Simulation summary

diamond cubic Si (Fd-3m)
functional: SevenNet-l3i5 (machine-learned potential)
volume per atom: 20.4 Å3/atom
experimental value: volume = 20.02 Å³/atom (diffraction)

orthorhombic Cu2WP2Cl2 (No. 42), sheet, number of layers: 2
functional: PBE+D3(BJ)
remark: doubtful
VBM depth below vacuum: 3.83 eV

Janus SnSSe (P3m1)
functional: LDA
E_form: -0.43 eV per atom

monoclinic ordered Ge0.5Si2.5N4 (No. 6), neutral Si vacancy (site 3 of 5), 28-atom host supercell
functional: PBEsol
avg. 1NN radial relaxation around the defect (+ outward, − inward): 0.150 angstrom
largest displacement magnitude among host-lattice atoms: 0.176 angstrom

monoclinic HfZr2N3 (No. 10), neutral Zr vacancy (site 2 of 3), 24-atom simulation cell, with respect to the elemental phases
functional: PET-OMat-S (machine-learned potential)
formation energy: 2.42 eV

tetragonal molybdenum(IV) oxide, (001) surface plane, 8.0 Å thick
functional: PBE
vertical distance between the film's topmost and bottommost nuclei: 6.005 angstrom

Li2TiGeO5 (P4/nmm), Bi substituting for Ge, 1 in 4
functional: LDA+U
total spin magnetic moment of the cell: 1 μ_B
maximum atom-resolved spin moment: 0.176 μ_B

monoclinic BGSe (No. 7), Sb incorporated on the Se sublattice (site 7 of 7), substitution level 1/14
functional: HSE06+D3(BJ)
calculated widest gap in the density of states around EF: 1.192 eV
calculated electronic gap between occupied and empty levels: 0.000 eV
experimental value: undoped BaGa4Se7 (Pc): band gap = 2.73 eV

rhombohedral CoCu (No. 166)
functional: EAM (force field)
lowest q = 0 optical phonon frequency ν_opt (minus sign if imaginary): 121.7 1/cm

hexagonal boron monophosphide (No. 194), sheet, number of layers: 2
functional: r²SCAN
CBM depth below vacuum: 4.78 eV

trigonal Mg2Cd2Se3Te (No. 156), (11-20) surface plane, 6.6 Å thick
functional: RPBE
calculated Eg^dir: 2.299 eV

InSb3Te6, Cl incorporated on the Te sublattice (site 5 of 6) in a sheet, substitution level 1/12
functional: PBEsol
remark: doubtful
E_vac − EF: 4.62 eV

trigonal ordered Mg0.5Zn0.5O (No. 156), neutral Mg interstitial, biaxial ε∥ = +2% on (0001), 36 atoms/cell
functional: HSE06+D3(BJ)-ATM
calculated widest gap in the density of states around EF: 2.274 eV
calculated electronic gap between occupied and empty levels: 1.459 eV
experimental value: Mg0.5Zn0.5O (alloy, P63mc): band gap = 4.5 eV (film)

NaGa4 (I4/mmm), Zr substituting for Na, 1 in 5
functional: PBEsol
density of states within about 0.4 eV of the Fermi energy: 0.276 states/eV per atom

MnP-type tungsten monophosphide, (100) surface plane, 5.7 Å thick
functional: r²SCAN
calculated Eg: 0.00 eV
experimental value: bulk WP (B31, Pnma): band gap = 0 eV (a metal, no gap)

rhombohedral YInTeSe (No. 160)
functional: PBEsol
lattice parameter a: 4.189 angstrom
lattice constant c: 23.32 angstrom

orthorhombic silicon(IV) oxide (No. 33)
functional: PBEsol
lattice parameter a: 5.104 angstrom
lattice constant c: 5.059 angstrom
mass per unit volume: 2.186 g/cc
mean nearest-neighbor separation: 1.620 angstrom
minimum nearest-neighbour distance: 1.619 angstrom
experimental value: SiO2 (amorphous, fused quartz): density = 2.2 g/cm³ (298 K)

trigonal InSc2N3 (No. 164), (10-10) surface plane, 8.4 Å thick
functional: PBE
specific surface energy: 2.61 J/m2

tetragonal Zr2CN (No. 123), neutral C vacancy, 32-atom simulation cell, with respect to the elemental phases
functional: r²SCAN
formation energy: 1.63 eV

monoclinic HfPtSe2Te2 (No. 6)
functional: PBE+D3(BJ)
lattice parameter a: 6.136 angstrom
length of lattice vector b: 3.824 angstrom
lattice constant c: 6.251 angstrom
mass per unit volume: 8.907 g/cc
mean nearest-neighbor separation: 2.631 angstrom
angle β between the conventional lattice vectors a and c: 90.57 deg

MoSeTe (P-3m1), P substituting for Te, under +1.2% of biaxial strain in the (0001) plane (on the ordered crystal's own axes), 1 in 8
functional: LDA
calculated widest gap in the density of states around EF: 0.335 eV
calculated electronic gap between occupied and empty levels: 0.000 eV

rhombohedral GaAlO3 (No. 148)
functional: PBE0@PBE
calculated Eg: 6.26 eV
experimental value: GaAlO3 (alloy, R-3c): band gap = 6.45 eV (film, XPS energy-loss onset)

TiO2 (P3121)
functional: r2SCAN+rVV10
E_form: -3.20 eV per atom
experimental value: TiO2 (phase not stated): formation enthalpy = -912 kJ/mol, or -3.15 eV/atom (298 K)

trigonal AuCu3Sn4 (No. 164), (10-10) surface plane, 7.4 Å thick
functional: PBEsol
remark: doubtful: it includes the strain energy of another functional's geometry
specific surface energy: 0.96 J/m2